Calculated properties

We ran TASK on hexagonal zinc telluride [#186] (-3% biaxial strain in the (11-20) plane) and found that its calculated smallest direct gap is 2.321 eV. In experiments on ZnTe (P63mc), the band gap is 2.3 eV (nanostructure, micro-photoluminescence of single nanowires at room temperature).
When Mo2C [Pnma] is calculated with OFR2, the reflectance at 589 nm is 55.50 %, the refractive index at 589 nm is 3.781, the extinction coefficient at 589 nm is 3.336, the refractive index at 193 nm is 1.887 and the extinction coefficient at 193 nm is 2.536.
We ran PBEsol+DMFT on Ir7Ti5 [#164] and found that its calculated band gap is 0.00 eV.
When MnSr3N3 [#176] (+1% biaxial strain in the (0001) plane) is calculated with DFT (r2SCAN) (remark: doubtful), the spin polarisation near the Fermi level is 71.32 %.
When InWV [#156] is calculated with TPSS, the formation energy is 0.27 eV per atom.
We ran DFT (r2SCAN) on CoIrZrMg [#215] and found that its density is 9.520 g/cm³, its mean distance to the nearest neighbour is 2.719 Å and its lattice constant a is 6.348 Å.
When CuGe2P3 [#9] (at 1 GPa) is calculated with DFT (r2SCAN), the calculated band gap is 0.21 eV. When CuGe2P3 (phase not stated) at ambient pressure is measured, the band gap is 0.9 eV (298 K).
When VZrHfSe6 [#146] is calculated with rev-vdW-DF2, the volume is 23.2 Å³ per atom.